With HSE06, we obtain for LaAlSeS [Pm] a frequency of the lowest Γ-point optical mode (negative values denote imaginary frequencies) of 121.3 1/cm.
With HSE06, we obtain for Mg<sub>3</sub>S<sub>2</sub>Se [#71] a computed VBM–CBM gap of 3.2 eV.
With PBEsol, we obtain for Zr4RuRh [P4/mmm] a near-Fermi-level density of states (DOS, window half-width ≈ 0.2 eV) of 0.790 states/eV per atom, a Voigt–Reuss–Hill shear modulus of 64.45 GPa, a Young's modulus (Voigt–Reuss–Hill average) of 168.9 GPa, a single-crystal elastic constant C11 of 256.6 GPa, a single-crystal elastic constant C12 of 106.9 GPa and a single-crystal elastic constant C13 of 103.5 GPa.
With PBEsol, we obtain for InY<sub>3</sub>O [#221] (remark: without LO-TO splitting) a maximum zone-center phonon frequency (no LO-TO splitting) of 407 1/cm.
Calculations on InLaS<sub>2</sub> [#51] with MACE-MPA-0 (machine-learned potential) yield a mean atomic volume of 26 Å³/atom.
With HSE06, we obtain for Rh<sub>9</sub>TiHf<sub>2</sub> [#164] (remark: without LO-TO splitting) a maximum zone-center phonon frequency (no LO-TO splitting) of 252 1/cm.
With MACE-MPA-0 (machine-learned potential), we obtain for MnZr<sub>2</sub>Ta [#71] (on the lattice of TaNb2Mn) a frequency of the lowest Γ-point optical mode (negative values denote imaginary frequencies) of 79.81 1/cm.
Calculations on HfTa<sub>2</sub>AsP<sub>2</sub> [#38] (on the lattice of Ta2NbAsP2) with PBEsol yield an electron-phonon coupling constant λ of 0.422 and a conduction-electron mean free path at 300 K of 3.664 nm.
With rVV10, we obtain for PbSnGe<sub>2</sub>Te<sub>6</sub> [#149] (+0.5% biaxial strain in the (0001) plane) a mean atomic volume of 34 Å³/atom.
With GW (G0W0@PBE), we obtain for dilithium oxide [#225] (+1.5% uniaxial strain along [111]) a computed VBM–CBM gap of 7.3 eV. Experiment gives unstrained Li2O (Fm-3m) a band gap of 8.0 eV.
Calculations on Sn<sub>2</sub>CuNi<sub>3</sub> [#191] with HSE06 yield a near-Fermi-level density of states (DOS, window half-width ≈ 0.2 eV) of 0.316 states/eV per atom.
With PBEsol, we obtain for NiPt<sub>2</sub>Fe [#123] a net spin moment of 1.2 μB/atom.
Calculations on Zn<sub>2</sub>MgSSe<sub>2</sub> [#119] (+3% biaxial strain in the (100) plane) with HSE06 yield a computed minimum direct band gap of 2.658 eV.
Calculations on ordered Ba<sub>0.5</sub>Ca<sub>0.5</sub>Ga<sub>2</sub>O<sub>4</sub> [#44] with optB88-vdW yield a computed VBM–CBM gap of 3.3 eV.
Calculations on gallium orthoniobate [#18] (on the lattice of AlNbO4) with PBEsol yield a computed VBM–CBM gap of 2.2 eV.
Calculations on Ni<sub>2</sub>Ta [#227] with OFR2 yield a near-Fermi-level density of states (DOS, window half-width ≈ 0.2 eV) of 1.433 states/eV per atom.